DFT results

DFT-PBEsol predicts that RbYS2 (R-3m) (-3% equibiaxial strain in (0001)) has a cell volume per atom of 25 Å³ per atom. Measurements on unstrained RbYS2 (R-3m) find a volume of 26.95 Å³/atom (302 K, diffraction).